Computed values

Calculations on trigonal Ti3ZrNb2N6 [P3m1] (at 8 GPa) with r2SCAN yield a V/N of 10 Å³/atom. With PET-MAD-S 1.6 (machine-learned potential), we obtain for pyrite-type ZnSe2 a V/N of 21 Å³/atom. With PET-MAD-S 1.6+D3(BJ) (machine-learned potential), we obtain for anatase-type ZrO2 [I41/amd] (-3% biaxial strain in the (110) plane) a V/N of 14 Å³/atom. In experiments on unstrained ZrO2 (P21/c), the volume is 11.72 Å³/atom (diffraction). With PBE, we obtain for Mo [Im-3m] a V/N of 16 Å³/atom. Experimentally, it has a volume of 15.57 Å³/atom (diffraction). Calculations on orthorhombic TiSnSi2O8 [Pmmm] with PBE yield a V/N of 10 Å³/atom. Calculations on MgCdZnO3 [P3m1] (+0.5% biaxial strain in the (0001) plane) with PBEsol yield a V/N of 13 Å³/atom. Calculations on orthorhombic RhTe2 [Pnnm] with PET-OMat-S (machine-learned potential) yield a V/N of 24 Å³/atom. In experiments on RhTe2 (Pa-3), the volume is 22.27 Å³/atom (diffraction). Calculations on tetragonal BaCuSnO4 [I4mm] with MACE-MPA-0 (machine-learned potential) yield a V/N of 14 Å³/atom. Calculations on tetragonal WCrO6 [P4cc] (at 2.5 GPa) with PBEsol (remark: doubtful) yield a V/N of 12 Å³/atom. Calculations on MnFeNi6 [P4/mmm] (+1% biaxial strain in the (001) plane) with PBE yield a V/N of 11 Å³/atom. With PBE, we obtain for tetragonal TiRh (under biaxial strain of -3% in the (110) plane) a V/N of 15 Å³/atom. As measured, unstrained TiRh (P4/mmm) has a volume of 14.95 Å³/atom (diffraction). With PBE, we obtain for tetragonal PbCaRu2O6 [I-42m] (uniaxial strain ε = -2% along [100]) a V/N of 12 Å³/atom.